wolframite-type MgMoO4, -2.4% equibiaxial strain in (001) | r²SCAN | calculated band gap 2.9 eV; vs observed: unstrained MgMoO4 (C2/m): band gap 4.97 eV (single crystal, optical absorption edge)
ZrSiC2 (space group Cm) | r²SCAN | calculated minimum direct band gap 0.658 eV
LiInS2 (space group No. 31) | PBEsol | lowest zone-center optical phonon frequency (negative if imaginary) 59.31 1/cm | directionally averaged lattice thermal conductivity κL at 300 K 5.113 W m⁻¹ K⁻¹ | orientation-averaged phonon thermal conductivity at 300 K for isotopically pure material 5.145 W m⁻¹ K⁻¹; vs observed: LiInS2 (Pna21): thermal conductivity 0.076 W/(cm K)
CuPbF6 (space group No. 148) | r²SCAN | E_form -2.0 eV/atom
Nb4N2SnS (space group No. 187) | PBEsol | E_form -0.9 eV/atom
GaB2N2P (space group No. 119), 9 GPa | PET-OMat-S (machine-learned potential) | directionally averaged lattice thermal conductivity κL at 300 K 62.21 W m⁻¹ K⁻¹ | phonon thermal conductivity κph in the plane normal to c at 300 K 72.59 W m⁻¹ K⁻¹ | orientation-averaged phonon thermal conductivity at 300 K for isotopically pure material 66.15 W m⁻¹ K⁻¹
CuAg2Pd (space group No. 139) | r²SCAN | lowest zone-center optical phonon frequency (negative if imaginary) 116.0 1/cm
LiAuMoO4 (space group No. 82) | HSE06+BSE | ground-state direct-exciton binding energy 0.986 eV | spectral position of the lowest-energy bright exciton 2.467 eV
Sr2Zn3CdO6 (space group No. 5) | AM05 (remark: doubtful) | harmonic mean of the directional hole effective masses 1.077 m_0
RbClF (space group No. 139) | PBEsol | E_form -1.9 eV/atom
cubic perovskite YAlO3 (space group No. 221) | r²SCAN | ρ_calc 5.453 g/cc | average distance from each atom to its closest neighbor 1.993 Å | a-axis length 3.682 Å | mean Y-site bond distance (CN = 12) 2.603 Å; vs observed: YAlO3 (orthorhombic perovskite, Pnma): density 5.35 g/cm³
Ba2BiSb2 (space group No. 71) | optB88-vdW | lowest zone-center optical phonon frequency (negative if imaginary) 48.81 1/cm